SnGe [I-4m2] (-0.5% biaxial strain in the (110) plane) was studied in GGA-PBEsol, where its density of states within about 0.2 eV of the Fermi level equals 0.454 states/eV per atom and its mean Fermi velocity equals 12.28 10⁵ m/s. Within WC, Hg2SSe [Amm2] is found to have a theoretical band gap of 0.00 eV. Pt3In3Ga2 [Pmm2] was studied in PET-OMat-S (machine-learned potential), where its lowest optical phonon at the zone centre (negative if imaginary) equals -46.83 cm⁻¹. In2AlP3 [P3m1] was studied in r²SCAN, where its volume equals 23.9 Å³ per atom. SnSeN2S [I-4m2] was studied in GGA-PBEsol, where its density equals 5.556 g/cm³, its mean distance to the nearest neighbour equals 2.105 Å, its lattice constant a equals 3.556 Å, its lattice constant c equals 12.19 Å and its mean distance from the Sn site to its 4 nearest neighbours equals 2.074 Å. Within PBE+D3(BJ), Bi2S3 [R-3m] (remark: without LO-TO splitting) is found to have a highest zone-center phonon frequency of 264 cm⁻¹. Within GGA-PBEsol, Mo3Pd [Pm-3m] (on the lattice of Mo3Ni) is found to have a mean distance to the nearest neighbour of 2.708 Å and a mean distance from the Pd site to its 12 nearest neighbours of 2.708 Å. Sr2PtSeO6 [C2/m] was studied in SevenNet-l3i5 (machine-learned potential), where its lowest optical phonon at the zone centre (negative if imaginary) equals 76.77 cm⁻¹. Within r²SCAN, monoclinic wolframite scandium niobate (+2% biaxial strain in the (001) plane) is found to have a hole mass (harmonic mean over directions) of 2.475 m_e, an energy relative to the unstrained cell of 7.950 meV/atom and a mean in-plane stress, positive in tension of 5.609 GPa. GeSi3O8 [P2/m] (-2.4% uniaxial strain along [100]) was studied in GLLB-SC, where its theoretical smallest direct gap equals 6.536 eV. SnSSe [P-3m1] was studied in PET-MAD-S 1.6+D3(BJ) (machine-learned potential), where its volume equals 24.4 Å³ per atom. Within HSEsol, Mn2SeTe [C222] (+2% uniaxial strain along [001]) is found to have a theoretical band gap of 2.23 eV. In the lab, Mn2SeTe (alloy, P63mc) shows a band gap of 2.7 eV (film, UV-visible optical transmission).